Ti3Si (space group Fm-3m) by GGA-PBEsol -> magnetization M 0.4 Bohr magnetons per atom
intermetallic Eu$_2$MgZnAl$_6$ (space group C222) by optB86b-vdW+U -> magnetization M 1.4 Bohr magnetons per atom
intermetallic Fe$_2$MnPdNi$_4$ (space group P4/mmm) by r2SCAN meta-GGA -> magnetization M 1.7 Bohr magnetons per atom
CaFe2B2 (space group I4/mmm), at 2 GPa by GGA-PBEsol -> magnetization M 0.3 Bohr magnetons per atom
V3IrNi3Si5 (space group R3m) by GGA-PBEsol -> magnetization M 0.1 Bohr magnetons per atom
intermetallic Ta$_3$RhFe$_2$Al$_3$ (space group P-62m), at the lattice parameters of Hf$_3$RhFe$_2$Al$_3$ by optB86b-vdW -> magnetization M 0.1 Bohr magnetons per atom
manganese lead oxide (MnPb$_3$O$_8$) (space group R-3m) by rev-vdW-DF2 -> magnetization M 0.2 Bohr magnetons per atom
intermetallic Ni$_3$Pd (space group Imm2) by DFT-LDA -> magnetization M 0.6 Bohr magnetons per atom [experiment: Ni0.75Pd0.25 (alloy, Fm-3m): saturation moment per atom 0.59 μB]
intermetallic CoNi$_2$ (space group C2/m), -3% axial strain along [010] at fixed cross-section by GGA-PBEsol -> magnetization M 0.9 Bohr magnetons per atom
Ni by r2SCAN meta-GGA -> magnetization M 0.7 Bohr magnetons per atom [experiment: saturation moment per atom 0.6 μB (fcc)]
cesium chromium telluride (CsCrTe$_2$) (space group R3m), under an applied pressure of 1 GPa by GGA-PBEsol -> magnetization M 0.8 Bohr magnetons per atom
D019 InNi$_3$, under an applied pressure of 8 GPa by HSE12s -> magnetization M 0.5 Bohr magnetons per atom
intermetallic NiAg (space group Pmma), ferromagnetically ordered by TM -> magnetization M 0.2 Bohr magnetons per atom
Se$_3$Sn$_3$Te$_5$V (space group P3m1), at the lattice parameters of Mo$_3$VSe$_3$Te$_5$ by r2SCAN+rVV10 -> magnetization M 0.1 Bohr magnetons per atom
intermetallic Ni$_4$Au$_3$ (space group I4/mmm) by HSE06 hybrid DFT -> magnetization M 0.4 Bohr magnetons per atom
S$_6$SeTeV$_4$ (space group P1) by rev-vdW-DF2 -> magnetization M 0.2 Bohr magnetons per atom
Fe6GaGe (space group P4/mmm) by TM -> magnetization M 1.7 Bohr magnetons per atom
rubidium titanium selenide (RbTiSe$_2$) (space group C2/c) by GGA-PBEsol -> magnetization M 0.2 Bohr magnetons per atom
Mn3Si (space group P63/mmc), spins up-up-down by HSE06 hybrid DFT -> magnetization M 0.6 Bohr magnetons per atom
VTe (space group Cmcm), +1.2% uniaxial strain along [100] by GGA-PBEsol -> magnetization M 0.0 Bohr magnetons per atom
manganese niobium oxide (MnNb$_2$O$_6$) (space group P4$_2$/mnm) by r2SCAN+rVV10 -> magnetization M 0.6 Bohr magnetons per atom
CuGa4MnSe8 (space group R3m), +4.5% biaxial strain in the (0001) plane, other dimensions held by r2SCAN meta-GGA -> magnetization M 0.3 Bohr magnetons per atom
V2ReS4Se2 (space group P3m1) by r2SCAN+D3(BJ) -> magnetization M 0.3 Bohr magnetons per atom
barium zinc manganese oxide (BaZnMnO$_4$) (space group Fmm2) by GGA-PBEsol (remark: doubtful: it relaxed to a cell whose proportions differ from the given one's by over 8%) -> magnetization M 0.0 Bohr magnetons per atom